DFT results

According to r2SCAN, Ba3Fe2O6 [P21/c] has a volume of 18.8 Å³/atom.
According to r2SCAN, Ca2Ni9Ga [Cmmm] has an energy of the cheapest swap of two unlike atoms of 0.07 eV.
According to HSE06, TaNbO4 [I41] has a calculated least direct gap of 1.44 eV and a calculated band gap with spin-orbit coupling of 1.27 eV.
According to vdW-DF3-opt2, orthorhombic NdB [Cmcm] has an exfoliation energy of 90.17 meV/Å².
According to r2SCAN, rhombohedral SnCu4P10 [R3m] has a shear modulus of 59 GPa and a Young's modulus of 136 GPa.
At the r²SCAN+rVV10 level, CsAuI2Cl [I4/mmm] shows a density of 5.58 g/cm³, an energy above competing phases of 5 meV/atom and a cohesive energy of 2.74 eV/atom.
According to r²SCAN+DMFT at 600 K with a fixed double counting, paramagnetic, cubic SnCoFe2 [F-43m] (double counting: fixed, kelvin: 600) has a paramagnet's gap by DMFT of 0.0 eV, a paramagnet's largest lasting local moment along one axis by DMFT of 2.54 μB and a largest instantaneous local moment along one axis by DMFT of 2.75 μB.
According to r2SCAN, a neutral V_Mg center in monoclinic Mg3SeS2 [Cc] has a change of the net moment by a vacancy of 0.00 μB.
According to HSE06, defect chalcopyrite Ga2HgTe4 [I-4] has a calculated band gap of 1.48 eV.
At the r²SCAN+rVV10 level, Bi2MnTe4 [R-3m] shows a volume of 31.9 Å³/atom. In experiments on it, the volume is 31.69 Å³/atom (diffraction).
According to the study of a defect (r²SCAN, against HSE06's band edges, with one trapped carrier's self-interaction removed), a Mg_i center in red lead (Pb3O4) has a defect's formation energy in mid-gap, under the growth that favours it of 2.33 eV and an interstitial's formation energy in mid-gap, from its element of -2.95 eV.
According to HSE06, Au2(SeO3)2(SeO4) [Cmc21] has a calculated least direct gap of 2.81 eV.
At the r2SCAN level, tetragonal HfHoN2 [P4/mmm] shows a density of 12.10 g/cm³, an energy above competing phases of 91 meV/atom and a states at Fermi level of 0.19 per eV per atom.
According to RPBE, a (121)-oriented surface of tetragonal Cu4Mn [I4/m] (slab: large) has an adsorption energy of H by RPBE of -0.29 eV, an adsorption energy of N by RPBE of 1.07 eV and an adsorption energy of H less that of N by RPBE of -1.354 eV.
At the r2SCAN level, tetragonal VTa9O25 [I-4] shows a density of 7.29 g/cm³, an energy above competing phases of -12 meV/atom and a cohesive energy of 7.26 eV/atom.
According to r2SCAN, tetragonal AgPd3Zr6Hf2 [P4/mmm] has a density of 9.14 g/cm³, an energy above competing phases of -2 meV/atom, a cohesive energy of 5.57 eV/atom and a states at Fermi level of 0.58 per eV per atom.
According to r²SCAN, against HSE06's band edges, a Sb_i center in tetragonal BeCN2 [I-4m2] has a defect's donor level, below the conduction-band bottom of 2.55 eV, a defect's acceptor level, above the valence-band top of 2.78 eV and a defect's deepest level, from the nearer band edge of 2.46 eV.
At the r2SCAN level, orthorhombic CdCuZr [Cmcm] shows a density of 8.06 g/cm³, an energy above competing phases of 26 meV/atom, a cohesive energy of 3.71 eV/atom and a states at Fermi level of 0.46 per eV per atom.
According to r2SCAN, VNi6Al [P63/mmc] has a bulk modulus of 226 GPa.
According to r2SCAN, Hg15Cd16IrO16Se16 [P1] has a bulk modulus of 58 GPa.
According to r2SCAN, a (100)-oriented surface of monoclinic GaLa5 [C2/m] has a work function of 2.96 eV.
At the r²SCAN+rVV10 level, tetragonal RbClF [I4/mmm] shows a density of 3.22 g/cm³, an energy above competing phases of -24 meV/atom and a cohesive energy of 3.05 eV/atom.
According to HSE06, cubic Ta2Hg2O7 [Fd-3m] has a calculated least direct gap of 2.68 eV, a calculated band gap with spin-orbit coupling of 2.00 eV, a density of 10.12 g/cm³ and an energy above competing phases of -16 meV/atom. In experiments on it, the band gap is 1.8 eV (n-type electrode).
At the r2SCAN level, tetragonal Sn4RhMg [I4/mcm] shows a density of 7.46 g/cm³, an energy above competing phases of 59 meV/atom, a cohesive energy of 3.58 eV/atom and a states at Fermi level of 0.45 per eV per atom.
According to r2SCAN, PtAu [R-3m] has a density of 19.96 g/cm³, an energy above competing phases of 24 meV/atom, a cohesive energy of 4.53 eV/atom and a states at Fermi level of 0.47 per eV per atom.
According to r2SCAN, tetragonal Cu2SrSb2 [P4/nmm] has an elongation of the equilibrium shape of 1.08, a flatness of the equilibrium shape of 1, a mean surface energy of the equilibrium shape of 0.59 J/m², a formation energy of a 5 nm particle of -0.397 eV per atom, a sphericity of the equilibrium shape of 0.94 and a share of the equilibrium shape on {001} of 0.9 %.
At the rev-vdW-DF2 level, tetragonal Ta5S2 [I4/mmm] shows a volume of 16.9 Å³/atom.
At the r²SCAN+D4 level, a (001)-oriented surface of monoclinic TaTeS [P21/m] shows a surface energy of 0.15 J/m2.
At the r2SCAN level, PbSb2O6-type CaSb2O6 [P-31m] shows a shear modulus of 57 GPa and a Young's modulus of 147 GPa.
At the r2SCAN level, tetragonal Be3Co [I4/mmm] shows a density of 4.29 g/cm³, an energy above competing phases of -42 meV/atom, a cohesive energy of 4.25 eV/atom and a states at Fermi level of 0.10 per eV per atom.
According to r2SCAN, DyNbO4 [I41/a] has a volume of 12.3 Å³/atom.
At the HSE06 with spin-orbit coupling where it matters, averaged at 300 K, over all directions level, chalcopyrite AlAgTe2 shows a mean hole mass in HSE06 of 0.54 mₑ.